{"compound": "monoclinic Cd₂CaCs₂O₄", "space_group": "C2/m, no. 12", "system": "Ca_Cd⁰, 27 atoms/cell", "method": "HSE06", "calculated widest gap in the density of states around E_F [eV]": 2.833, "calculated ε(lowest unoccupied) − ε(highest occupied) [eV]": 2.833}
{"compound": "SnGe4SiN8", "space_group": "I-4", "method": "HSE06", "calculated widest gap in the density of states around E_F [eV]": 3.225, "calculated ε(lowest unoccupied) − ε(highest occupied) [eV]": 3.225}
{"compound": "chalcopyrite CdGeP2", "space_group": "I-42d", "method": "BLYP", "calculated widest gap in the density of states around E_F [eV]": 0.716, "calculated ε(lowest unoccupied) − ε(highest occupied) [eV]": 0.716, "observed": "band gap = 1.72 eV"}
{"compound": "trigonal MnScCsBr₆", "space_group": "P312, no. 149", "system": "Cl_Br, doped with 5.56% chlorine", "method": "r2SCAN0", "calculated widest gap in the density of states around E_F [eV]": 5.234, "calculated ε(lowest unoccupied) − ε(highest occupied) [eV]": 5.234, "total magnetic moment per cell [μ_B]": 15, "largest local magnetic moment (spin contribution) [μ_B]": 4.610}
{"compound": "ordered Sn₀.₇₅Ge₀.₂₅SSe", "system": "As_S (site 3 of 4) in a sheet, 1 of 12 replaced", "method": "HSE06", "calculated widest gap in the density of states around E_F [eV]": 1.036, "calculated ε(lowest unoccupied) − ε(highest occupied) [eV]": 0.000}
{"compound": "tetragonal Bi₂GdO₄Cl", "space_group": "P4/mmm, no. 123", "system": "Sn_Bi, 25% Sn-doped, under -3% (001) epitaxial strain", "method": "HSE06", "remark": "doubtful: the run may have ended in a false, metastable or unconverged electronic or spin state", "calculated widest gap in the density of states around E_F [eV]": 0.791, "calculated ε(lowest unoccupied) − ε(highest occupied) [eV]": 0.000, "total magnetic moment per cell [μ_B]": 13.89, "observed": "undoped Bi2GdO4Cl (P4/mmm): band gap = 2.34 eV (powder, diffuse reflectance)"}
{"compound": "Cd3S2Te", "space_group": "Cm", "system": "Mn substituting for Cd (next to 3 S and 1 Te), 1 in 15", "method": "HSE06", "calculated widest gap in the density of states around E_F [eV]": 1.418, "calculated ε(lowest unoccupied) − ε(highest occupied) [eV]": 1.418, "total magnetic moment per cell [μ_B]": 5, "largest local magnetic moment (spin contribution) [μ_B]": 4.478}
{"compound": "monoclinic ordered GaTe₀.₃₇₅Se₀.₃₇₅S₀.₂₅", "space_group": "Cm, no. 8", "system": "V_Ga⁰ (site 8 of 8), 32 atoms/cell", "method": "LDA", "calculated widest gap in the density of states around E_F [eV]": 0.429, "calculated ε(lowest unoccupied) − ε(highest occupied) [eV]": 0.000}
{"compound": "tetragonal GeS₂", "space_group": "P4₂/nmc, no. 137", "system": "Sc_Ge, 1 of 8 replaced", "method": "rVV10", "remark": "doubtful: the moment doesn't fit the electron count, so bands are partly filled on this k-mesh", "calculated widest gap in the density of states around E_F [eV]": 0.834, "calculated ε(lowest unoccupied) − ε(highest occupied) [eV]": 0.000, "observed": "undoped GeS2 (phase not stated): band gap = 3.4 eV"}
{"compound": "monoclinic Zn₂CdMg₃S₆", "space_group": "Cm, no. 8", "method": "PBEsol", "calculated widest gap in the density of states around E_F [eV]": 2.122, "calculated ε(lowest unoccupied) − ε(highest occupied) [eV]": 2.122}
{"compound": "orthorhombic ordered In₀.₈Al₀.₂P₀.₈Sb₀.₂", "space_group": "Imm2, no. 44", "system": "Sb_P⁰ (site 4 of 4), 30 atoms/cell", "method": "r2SCAN", "calculated widest gap in the density of states around E_F [eV]": 0.743, "calculated ε(lowest unoccupied) − ε(highest occupied) [eV]": 0.743}
{"compound": "tetragonal ordered Cs₀.₅Rb₀.₅MgSb", "space_group": "P4mm, no. 99", "method": "HSE06", "calculated widest gap in the density of states around E_F [eV]": 1.488, "calculated ε(lowest unoccupied) − ε(highest occupied) [eV]": 1.488}
{"compound": "monoclinic ordered GeS₀.₁₂₅Se₀.₃₇₅Te₀.₅", "space_group": "Pm, no. 6", "system": "Bi_Te (site 4 of 4), 1 of 8 replaced", "method": "r2SCAN+rVV10", "calculated widest gap in the density of states around E_F [eV]": 0.409, "calculated ε(lowest unoccupied) − ε(highest occupied) [eV]": 0.000}
{"compound": "CsCaInBr6", "space_group": "P312", "method": "HSE06", "calculated widest gap in the density of states around E_F [eV]": 4.103, "calculated ε(lowest unoccupied) − ε(highest occupied) [eV]": 4.103}
{"compound": "monoclinic ZnNa₂Ge₂S₆", "space_group": "Cc, no. 9", "method": "DD-r2SCANH", "calculated widest gap in the density of states around E_F [eV]": 4.272, "calculated ε(lowest unoccupied) − ε(highest occupied) [eV]": 4.272, "observed": "band gap = 3.25 eV"}
{"compound": "cubic SnHfMg₄O₈", "space_group": "F4̄3m, no. 216", "system": "V_O⁰ (next to 1 Hf and 3 Mg), 28 atoms/cell", "method": "HSE06", "calculated widest gap in the density of states around E_F [eV]": 2.943, "calculated ε(lowest unoccupied) − ε(highest occupied) [eV]": 1.350}
{"compound": "rhombohedral ordered In₀.₁₂₅Ga₀.₃₇₅Al₀.₅P", "space_group": "R3m, no. 160", "system": "Pb_Al (site 2 of 4), 1 of 12 replaced", "method": "HSE06", "remark": "doubtful: the k-mesh, or the interpolation on it, may be too coarse", "calculated widest gap in the density of states around E_F [eV]": 0.674, "total magnetic moment per cell [μ_B]": 1, "largest local magnetic moment (spin contribution) [μ_B]": 0.118}
{"compound": "orthorhombic MnLiO₄", "space_group": "Cmcm, no. 63", "system": "Cr_Mn, doped with 16.7% chromium", "method": "DD-PBE0", "calculated widest gap in the density of states around E_F [eV]": 3.592, "calculated ε(lowest unoccupied) − ε(highest occupied) [eV]": 3.592, "total magnetic moment per cell [μ_B]": 1, "largest local magnetic moment (spin contribution) [μ_B]": 0.568}
{"compound": "trigonal ZnCd₅Se₃Te₃", "space_group": "P3m1, no. 156", "system": "Bi_Te (site 2 of 3), 1 of 9 replaced", "method": "r2SCAN", "remark": "doubtful: the moment doesn't fit the electron count, so bands are partly filled on this k-mesh", "calculated widest gap in the density of states around E_F [eV]": 0.354, "calculated ε(lowest unoccupied) − ε(highest occupied) [eV]": 0.000}
{"compound": "rhombohedral SnAl₂ZnO₆", "space_group": "R3, no. 146", "system": "Ge_Sn, 1 of 4 replaced", "method": "HISS", "calculated widest gap in the density of states around E_F [eV]": 6.155, "calculated ε(lowest unoccupied) − ε(highest occupied) [eV]": 6.155}
{"compound": "tetragonal PbSr₄O₅", "space_group": "I4, no. 79", "system": "Bi_Pb, 1 of 4 replaced", "method": "optB86b-vdW", "calculated widest gap in the density of states around E_F [eV]": 1.969, "calculated ε(lowest unoccupied) − ε(highest occupied) [eV]": 0.000}
{"compound": "monoclinic Al₆P₃AsSb₂", "space_group": "Pm, no. 6", "method": "PBEsol0", "calculated widest gap in the density of states around E_F [eV]": 1.966, "calculated ε(lowest unoccupied) − ε(highest occupied) [eV]": 1.966}
{"compound": "KAuH3", "space_group": "I4/mmm", "system": "Cu substituting for Au (4-fold site), 1 in 8", "method": "HISS", "calculated widest gap in the density of states around E_F [eV]": 2.602, "calculated ε(lowest unoccupied) − ε(highest occupied) [eV]": 2.602}
{"compound": "Cu2HgSnS4", "space_group": "I-42m", "method": "MN15", "calculated widest gap in the density of states around E_F [eV]": 2.176, "calculated ε(lowest unoccupied) − ε(highest occupied) [eV]": 2.176, "observed": "optical gap = 0.9 eV (at an unstated temperature)"}
{"compound": "monoclinic ordered Sn₀.₅Ge₀.₅S₀.₂₅Te₀.₇₅", "space_group": "Pm, no. 6", "system": "S_Te⁰ (next to 2 Ge and 1 Sn), 32 atoms/cell", "method": "r2SCAN+rVV10", "calculated widest gap in the density of states around E_F [eV]": 0.607, "calculated ε(lowest unoccupied) − ε(highest occupied) [eV]": 0.607}
{"compound": "hexagonal Ga₂S₃", "system": "Co_Ga (site 1 of 2), 1 of 12 replaced", "method": "HSE06", "calculated widest gap in the density of states around E_F [eV]": 1.517, "calculated ε(lowest unoccupied) − ε(highest occupied) [eV]": 1.304, "total magnetic moment per cell [μ_B]": 4, "largest local magnetic moment (spin contribution) [μ_B]": 2.601, "observed": "undoped Ga2S3 (α): band gap = 3.42 eV (77 K, transmission and reflectivity)"}
{"compound": "Cs4RbCuO2Se", "space_group": "P4/mmm", "system": "K substituting for Rb, 1 in 4", "method": "HSE06", "calculated widest gap in the density of states around E_F [eV]": 2.045, "calculated ε(lowest unoccupied) − ε(highest occupied) [eV]": 2.045}
{"compound": "triclinic Sr₂B₂S₅", "space_group": "P1, no. 1", "method": "AM05", "calculated widest gap in the density of states around E_F [eV]": 2.681, "calculated ε(lowest unoccupied) − ε(highest occupied) [eV]": 2.681}
{"compound": "delafossite InCuO₂", "system": "Nb_In, doped with 14.3% niobium", "method": "DSH", "remark": "doubtful: the moment doesn't fit the electron count, so bands are partly filled on this k-mesh", "calculated widest gap in the density of states around E_F [eV]": 0.899, "calculated ε(lowest unoccupied) − ε(highest occupied) [eV]": 0.000, "total magnetic moment per cell [μ_B]": 1.5, "largest local magnetic moment (spin contribution) [μ_B]": 0.865}
{"compound": "BaGe7P12", "space_group": "R-3", "system": "Pb substituting for P (site 1 of 2), 1 in 24", "method": "PBEsol", "calculated widest gap in the density of states around E_F [eV]": 0.818, "calculated ε(lowest unoccupied) − ε(highest occupied) [eV]": 0.000, "observed": "undoped BaGe7P12 (R-3): band gap = 1.6 eV (powder, diffuse reflectance)"}
{"compound": "Al₂ZnO₄ spinel", "system": "Ni_Al, 1 of 16 replaced", "method": "M05-2X", "remark": "doubtful: the run may have ended in a false, metastable or unconverged electronic or spin state", "calculated widest gap in the density of states around E_F [eV]": 5.824, "calculated ε(lowest unoccupied) − ε(highest occupied) [eV]": 0.000}
{"compound": "rhombohedral La₃SeO₃", "space_group": "R3̄, no. 148", "system": "Laᵢ⁰, 28 atoms/cell", "method": "SCAN0", "calculated widest gap in the density of states around E_F [eV]": 2.086, "calculated ε(lowest unoccupied) − ε(highest occupied) [eV]": 0.000}